First-principles data

monoclinic MgSc2HfN4 (P2/m); sX-LDA; theoretical direct gap Eg,dir 0.403 eV
monoclinic Ag2CO3 (P21/m), +0.75% uniaxial strain along [100]; DD-r²SCANH; theoretical direct gap Eg,dir 3.313 eV
triclinic Cs2PbO2 (P-1); B3PW91; theoretical direct gap Eg,dir 3.135 eV
orthorhombic Bi3InS6 (Cmc21); optB88-vdW; theoretical direct gap Eg,dir 1.543 eV
Zn2SiO4-V, -2.4% biaxial strain in the (100) plane; DFT-HSE06; theoretical direct gap Eg,dir 4.562 eV [measured: unstrained Zn2SiO4 (willemite, R-3): band gap = 5.4 eV]
rhombohedral InGa3BP5 (R3m), -0.75% biaxial strain in the (11-20) plane; DFT-r2SCAN; theoretical direct gap Eg,dir 0.355 eV
monoclinic BaPbHgO2Cl2 (Cm), on the lattice of BaPbHgO2Br2; DD-r²SCANH; theoretical direct gap Eg,dir 5.351 eV
beta-As2Te3, +0.8% uniaxial strain along [0001]; SCAN+rVV10; theoretical direct gap Eg,dir 0.234 eV [measured: unstrained As2Te3 (monoclinic, C2/m): band gap = 1.0 eV (0 K)]
monoclinic Li3GaH6 (C2/m); MS2; theoretical direct gap Eg,dir 2.970 eV
tetragonal LiAlSe2 (I-42d), -0.8% uniaxial strain along [100]; TASK; theoretical direct gap Eg,dir 4.685 eV [measured: unstrained LiAlSe2 (Pna21): band gap = 3.6 eV (powder, optical band gap)]
orthorhombic BaYNaSe3 (Cmcm), on the lattice of BaYAgSe3; DFT-HSE06; theoretical direct gap Eg,dir 2.548 eV
monoclinic ordered Ba0.5Sr0.5PbTe2 (P2/m); DFT-r2SCAN; theoretical direct gap Eg,dir 1.942 eV
triclinic C28H14Cl2N4 (P-1); rVV10 (remark: doubtful: the gap is so narrow that the bands may be crossed or inverted); theoretical direct gap Eg,dir 0.106 eV
monoclinic Ga2Si2O7 (C2/m); RS-DDH; theoretical direct gap Eg,dir 6.803 eV
PbSnS2 (Amm2), -1% biaxial strain in the (001) plane; HISS (remark: doubtful: the k-points may have missed a band edge, or a crossing of bands); theoretical direct gap Eg,dir 1.858 eV
trigonal ordered In0.75Ga0.25P0.25As0.75 (P3m1), +1.5% biaxial strain in the (0001) plane, other dimensions held; PBE0; theoretical direct gap Eg,dir 1.038 eV